Calculated properties

Formula  Symmetry  System  Functional  Volume [Å³/atom]  experimental value
Ag2Cu2Al  R3m  -1.6% biaxial strain in the (0001) plane  PET-OMAD-S (machine-learned potential)  14  -
diamond-cubic Ge  Fd-3m  at 2.5 GPa  PBE  23  Ge (Fd-3m) at ambient pressure: volume 22.63 Å³/atom (298 K, diffraction)
TiPdSi2  Pmc21  -0.5% biaxial strain in the (100) plane  PBEsol  14  -
zinc-blende Si0.5Ge0.5  -  -  GFN1-xTB (tight binding)  23  -
ordered Ta0.2Nb0.8C  P-6m2  -  r2SCAN  12  -
NaLaS2  I41/amd  started as Fdd2  PBEsol  25  -
SiSe2  P3121  -0.5% biaxial strain in the (0001) plane  RPBE  28  unstrained SiSe2 (Ibam): volume 28.28 Å³/atom (diffraction)
TaMoCSi  R3m  -  SevenNet-l3i5 (machine-learned potential)  14  -
NbPt3S6Se2  P2/m  -  PBE+D3(BJ)  19  -
fcc Ru  -  -  PBEsol  13  Ru (P63/mmc): volume 13.57 Å³/atom (diffraction)
SrPbCuO3  Imm2  at 10 GPa  MACE-MPA-0 (machine-learned potential)  14  -
ScGaN2  R-3m  -  PBEsol  10  -
CuAg7O4  R-3m  -2% biaxial strain in the (10-10) plane  CHGNet 0.3.0 (machine-learned potential)  18  -
PbCaTi2O6  P4/mmm  at 1.5 GPa  PBE  12  -
Cu2O  Pn-3m  -1.5% biaxial strain in the (001) plane  BLYP  14  unstrained Cu2O (Pn-3m): volume 12.96 Å³/atom (diffraction)
GeSe2  P-3m1  -  r2SCAN+rVV10  23  -